Simulation summary

When Cd substituting for Sb in Ca4InSb [P4/mmm] (1 in 4) is calculated with r²SCAN-L, the near-Fermi-level density of states (DOS, window half-width ≈ 0.4 eV) is 0.565 states/eV per atom. We ran SCAN+rVV10 on S on the O site (next to 1 Hf, 2 La and 1 Sr) in SrLa2HfO6 [R3] (1 in 18) (remark: doubtful: it includes the strain energy of another functional's geometry) and found that its substitution energy is 3.21 eV. When Mg on the Na site (site 1 of 2) in NaSe2 [I-42d] (1 in 16) is calculated with DFT-LDA (remark: doubtful: it includes the strain energy of another functional's geometry), the substitution energy is -0.10 eV. When Ag3AsO4 [R3c] is calculated with r²SCAN, the median energy of optical transitions is 6.292 eV. We ran GGA-PBEsol on Y3Cu2 [Cmmm] and found that its ΔEf is -0.16 eV per atom. When TaV2Ni6Zn3 [Cmmm] is calculated with r²SCAN, the bulk elastic modulus is 193 GPa. We ran r²SCAN on LaIrSiN [P4/nmm] and found that its near-Fermi-level density of states (DOS, window half-width ≈ 0.4 eV) is 0.308 states/eV per atom. When As substituting for Al in AgAlO2 [P63/mmc] (25% As) is calculated with r²SCANh, the computed largest Eg near the Fermi energy is 1.675 eV and the computed occupied-unoccupied gap is 1.675 eV. When undoped AgAlO2 (Pna21) is measured, the band gap is 2.95 eV (powder). We ran HISS on Na on the Hf site (site 3 of 3) in Hf5Ti2C7 [P-1] (1 in 10) and found that its near-Fermi-level density of states (DOS, window half-width ≈ 0.4 eV) is 0.212 states/eV per atom. When ScZr3O [Pm-3m] is calculated with DFT-LDA, the near-Fermi-level density of states (DOS, window half-width ≈ 0.4 eV) is 0.986 states/eV per atom. We ran r²SCAN-L on Bi on the Si site in Nb3Si2 [P4/mbm] (1 in 12) (remark: doubtful: it includes the strain energy of another functional's geometry) and found that its substitution energy is 3.83 eV. When the (010) surface of SrW2O6 [C2/m] (8.8 Å film) is calculated with v2-sregTM, the electron affinity χ is 4.15 eV.